Formula, Symmetry, Functional, Result, experimental value
FePt₂ intermetallic, P6₃/mmc, r2SCAN, size of the spin moment per iron atom with spin-orbit interaction included 3.37 μ_B; size of the spin moment per platinum atom with spin-orbit interaction included 0.39 μ_B; net spin magnetic moment including spin–orbit interaction 4.07 μB per formula unit, -
Cs2TlCuF6, I4/mmm, r2SCAN+U, nearest-neighbour Cu–F distance 1.94 Å; nearest-neighbour Tl–F distance 2.33 Å; nearest-neighbour Cs–F distance 3.09 Å, -
Sr3PtO6, R-3, r2SCAN, "bulk modulus divided by modulus of rigidity 3.29; longitudinal acoustic velocity 4.85 km s⁻¹; speed of sound (transverse waves) 2.25 km s⁻¹; mean sound speed 2.54 km s⁻¹; T_D 300 K; κ_ph,min 0.82 W/m-K", -
Y3Ir2Ag, P4/mmm, r2SCAN, "spectral width of the indefinite-permittivity range 0.00 eV; mean ε2 over 800–2500 nm (interband only, no Drude term) 30", -
BaHgGeSe₄, Ama2, HSE06, calculated direct band gap 2.12 eV; calculated band-gap energy (incl. SOC) 2.09 eV; calculated minimum direct band gap with spin-orbit coupling 2.09 eV, "band gap = 2.49 eV (orthorhombic), band gap = 2.49 eV (powder)"
Y₆Ir₅Ga₇ intermetallic, P6₃/mcm, r2SCAN, Y-site V_zz 3.54 ×10²¹ V/m²; EFG asymmetry parameter η at the Y site 0.63, -
calcium mercury bromide Ca₄HgBr₈, C2/m, r2SCAN+rVV10, splitting of the top two valence bands 1.55 eV, -
MnCo4Zn2, Cmmm, r2SCAN, free-carrier plasma energy without interband screening 5.69 eV; lowest plasmon energy 14.43 eV; localised surface plasmon Q factor (−ε_1/ε_2) for 633 nm light 0.33; solar-weighted absorptance of an optically thick sample 35 %; luminous transmittance of a 10 nm thick film 24 %; spectral width of the indefinite-permittivity range 0.00 eV, -
zirconium zinc antimonide Zr₂ZnSb, P2₁/m, r2SCAN, mean Zr Bader volume 16.9 Å3; mean Zn Bader volume 20.1 Å3; mean Sb Bader volume 28.9 Å3, -
Cu₃Au₄ intermetallic, C2/m, r2SCAN, atomic volume 15.4 Å³ per atom, -
titanium niobium selenide TiNbSe₄, C2/m, r2SCAN+rVV10, CIELAB lightness 63; a* coordinate in CIELAB color space 11; colour coordinate b* 9; C* (CIELAB color) 14, -
SrPdCu₂Ga₄ intermetallic, R3̄m, r2SCAN, mean Sr Bader volume 20.6 Å3; mean Pd Bader volume 17.2 Å3; mean Cu Bader volume 15.4 Å3; mean Ga Bader volume 18.8 Å3, -